wurtzite-derived Zn₂PN₃ / hybrid DFT (HSE06) / electron effective mass 0.34 m_e
CoPS (P21/c) / PET-OMat-S (machine-learned potential) / heat of formation -0.57 eV atom⁻¹
Cu₂PbGeO₄ (I222) / SCAN0 / computed energy band gap 2.92 eV
Na2GeI4 (I4/mmm) / GW (G0W0 from HSE06) / computed energy band gap 1.55 eV
MgMn2Zn3S2Se4 (Cm) / hybrid DFT (HSE06) / total magnetic moment per atom 0.83 μB per atom
La₂MgPbO₅ (Immm) / DFT (r2SCAN) / V/N 15.2 Å^3/atom
CuMnO2 (P-1), +2% uniaxial strain along [100], other dimensions held / DFT (PBEsol) / electron effective mass 0.93 m_e
B₅Al₃PSb₇ (Pmm2), -2.4% strain along [100], no Poisson relaxation / DFT (r2SCAN) / mean nearest-neighbor separation 2.291 angstrom / shortest bond length from P to its first coordination sphere 2.018 angstrom / largest P–ligand distance in the first coordination shell 2.018 angstrom
CaCdPH (P63mc), on the lattice of CaMgPH / hybrid DFT (HSE06) / computed energy band gap 1.84 eV
NiSc₂Si₄ (Ibam) / DFT (PBEsol) / computed energy band gap 0.00 eV
rhombohedral CuLaO₃, (0001) in-plane biaxial strain of +1% / LAK / D(E) averaged from about 0.2 eV below to about 0.2 eV above EF 0.253 states/eV per atom
Ta₃B₄ (Immm), (001) in-plane biaxial strain of +2.4% / SCAN+rVV10 / V/N 10.5 Å^3/atom [measured: unstrained Ta3B4 (Immm): volume = 10.30 Å³/atom (diffraction)]
Au₄HfSc (C2/m), shear strain of +3% between the [001] and [010] directions / r2SCAN-L / D(E) averaged from about 0.2 eV below to about 0.2 eV above EF 0.228 states/eV per atom
In₅N₂Sb₃ (Immm) / DFT (r2SCAN) (remark: doubtful: the cells may differ in a second way, such as a distortion that only some of them made, so their differences needn't come from the stated change) / D(E) averaged from about 0.2 eV below to about 0.2 eV above EF 0.233 states/eV per atom
Ag2CdGeTe3S (P1), P1 order with 50% unlike pairs / DFT (PBEsol) / heat of formation -0.15 eV atom⁻¹
Al₂SeSCl₂ (Pm) / r2SCAN+D3(BJ) (remark: doubtful) / hole conductivity effective mass (directional harmonic mean) 0.894 m_e
FeAu9Cu2 (P4/mmm) / DFT (PBEsol) / total magnetic moment per atom 0.26 μB per atom
CoPd5 (Cmmm) / LDA (VWN) / D(E) averaged from about 0.2 eV below to about 0.2 eV above EF 1.522 states/eV per atom / spin polarisation of the electronic states near the Fermi level -53.52 % / largest atomic spin magnetic moment 2.139 Bohr magnetons
Cu₂YbLiP₂ (P3̄m1) / hybrid DFT (HSE06) / heat of formation -0.72 eV atom⁻¹
Bi₂Sb₄SeTe₈ (Cm) / HSE06+D3 / shortest bond length from Sb to its first coordination sphere 2.719 angstrom / largest Sb–ligand distance in the first coordination shell 3.208 angstrom
Ti3TaNb2GeSi2 (Amm2) / DFT-LDA (remark: doubtful: it includes the strain energy of another functional's geometry) / heat of formation -0.65 eV atom⁻¹
AgRbSiF₆ (P312) / DFT-LDA (remark: doubtful) / hole conductivity effective mass (directional harmonic mean) 7.090 m_e
UCo2Si2 (Fmmm), +3% biaxial strain in the (001) plane, other dimensions held / DFT (PBEsol) / D(E) averaged from about 0.4 eV below to about 0.4 eV above EF 1.596 states/eV per atom / spin polarisation of the electronic states near the Fermi level 10.56 % / largest atomic spin magnetic moment 1.508 Bohr magnetons / E_strain 21.80 meV/atom / direction-averaged in-plane stress σip (positive for tension) 7.981 GPa
IrKF₆ (R3̄m) / DFT (PBEsol) / extinction coefficient at 589 nm 0.001
W₂ZnY₂Pb₂O₁₂ (R3̄) / TASK (remark: doubtful) / electron effective mass 2.49 m_e
CuFeSr₂P₂ (P6̄m2) / MS0 (remark: not the ground state; doubtful: the cell isn't fully relaxed) / D(E) averaged from about 0.2 eV below to about 0.2 eV above EF 0.421 states/eV per atom / spin polarisation of the electronic states near the Fermi level -29.81 % / largest atomic spin magnetic moment 2.837 Bohr magnetons
NO₂ (P1̄), at a pressure of 4.5 GPa / DFT-LDA / V/N 9.4 Å^3/atom [measured: NO2 (P21/c) at ambient pressure: volume = 13.54 Å³/atom (228 K, diffraction)]
SnMn₃ (Fm3̄m) / DFT (r2SCAN) (remark: not the ground state) / V/N 16.3 Å^3/atom [measured: SnMn3 (P63/mmc): volume = 15.77 Å³/atom (diffraction)]
BiSc₄Te₃ (Pmmm) / MACE-MPA-0 (machine-learned potential) (remark: without LO-TO splitting) / top zone-centre optical mode 195 1/cm
MgSn₂O₃ (Pmn2₁), (001)-plane biaxial strain: +2%, cell clamped out of plane / LAK / hole conductivity effective mass (directional harmonic mean) 0.670 m_e / median optical excitation energy 4.545 eV
Mg2As2O7 (P-1) / DFT (PBEsol) / V/N 12.0 Å^3/atom [measured: Mg2As2O7 (C2/m): volume = 11.77 Å³/atom (diffraction)]
Ga₂YAg₃Se₆ (I4̄) / r2SCAN+D3(BJ) / computed minimum vertical band gap 1.367 eV